Calculated properties

AM05 predicts that layered perovskite potassium tetrafluoronickelate (remark: not the ground state) has a computed band gap of 0.2 eV.

LDA gives cubic ScAu4Sn (F-43m) (remark: doubtful: it includes the strain energy of another functional's geometry) an energy of formation of -0.3 eV per atom.

MACE-MPA-0 (machine-learned potential) predicts that tetragonal Pt3AuZn4 (P4/mmm) (+1% uniaxial strain parallel to [100]) has a volume of 15 Å³ per atom.

GGA-PBEsol predicts that tetragonal cobalt monosulfide (P4_2/mmc) has a density of states within about 0.2 eV of the Fermi level of 0.878 states/eV per atom and a mean Fermi velocity of 2.741 10⁵ m/s.

r2SCAN+rVV10 gives Mn3WO6 (R-3) (remark: not the ground state) an energy of formation of -2.2 eV per atom.

In the lab, GaAs0.75P0.25 (alloy, F-43m) shows a band gap of 1.72 eV (film, photoluminescence). r²SCAN gives cubic ordered GaAs0.75P0.25 (P-43m) a computed band gap of 1.3 eV.

vdW-DF-cx predicts that La2TiZnAs2O2 (P-4m2) has a volume of 19 Å³ per atom.

r²SCAN gives trigonal Mg3Pd4Ga2 (P-3m1) ((0001) in-plane biaxial strain of -2.4%) a density of states within about 0.2 eV of the Fermi level of 0.342 states/eV per atom and a mean in-plane stress, positive in tension of -6.436 GPa.

r²SCAN predicts that rhombohedral Hg3Be2S5 (R3m) (uniaxial ε_[0001] = -3%, ε⊥ = 0) has a mean electron mass of 0.14 electron masses.

PET-OMat-S (machine-learned potential) predicts that monoclinic Ti3MoAl8 (Cm) has a lowest optical phonon at the zone centre (negative if imaginary) of 107.2 cm⁻¹.

r²SCAN gives tetragonal Mg2ZrRu4Ge (P4/mmm) a volume of 15 Å³ per atom.

BEEF-vdW predicts that trigonal Ba3CaSn2O9 (P-3m1) (remark: doubtful: it includes the strain energy of another functional's geometry) has an energy of formation of -2.2 eV per atom.

SevenNet-l3i5 (machine-learned potential) predicts that MgLa3Ce3Sn (P-4m2) (+3% biaxial strain in the (110) plane, other dimensions held) has an energy relative to the unstrained cell of 12.38 meV/atom and a mean in-plane stress, positive in tension of 2.018 GPa.

EAM (force field) predicts that L12 AlCo3 has a volume of 10 Å³ per atom.

LDA gives monoclinic Ga2F3 (C2/m) a mean electron mass of 0.66 electron masses.

PET-OMat-S (machine-learned potential) gives tetragonal CrGa3 (I4/mmm) (remark: not the ground state) an elastic constant C44 of 23.61 GPa, a Poisson's ratio (Hill average) of 0.322, a longitudinal speed of sound in a polycrystal of 4.060 km/s, a transverse speed of sound in a polycrystal of 2.079 km/s and an elastic Debye temperature of 278.8 K.

GGA-PBEsol predicts that tetragonal V6WPd (I4/mmm) (remark: without LO-TO splitting) has a top optical phonon of 313 cm⁻¹.

r2SCAN+D3(BJ) gives tetragonal tellurium tetraiodide (I4_1/amd) (+1.5% uniaxial strain parallel to [001]) a volume of 43 Å³ per atom.

r²SCAN predicts that orthorhombic Nb2Cu5Al (Pmmm) has a volume of 14 Å³ per atom.

r²SCAN gives cubic AlSn2TaO6 (Fm-3m) a density of 7.555 g/cm³, a mean distance to the nearest neighbour of 2.091 Å, a lattice constant a of 7.808 Å and a mean distance from the Al site to its 6 nearest neighbours of 1.915 Å.

HSE06 gives Pb4MgSe3Te2 (R-3m) a computed smallest direct gap of 1.107 eV and a hole mass (harmonic mean over directions) of 0.162 m_e.

PET-MAD-S 1.6 (machine-learned potential) predicts that Mg4SSe2Te (I-42m) (remark: without LO-TO splitting) has a top optical phonon of 325 cm⁻¹.

GGA-PBEsol gives trigonal Sr3Mg2Ag2Bi4 (P-3m1) (remark: without LO-TO splitting) a top optical phonon of 226 cm⁻¹.

MACE-MPA-0 (machine-learned potential) gives Ni2PdIn2 (P3m1) a volume of 17 Å³ per atom.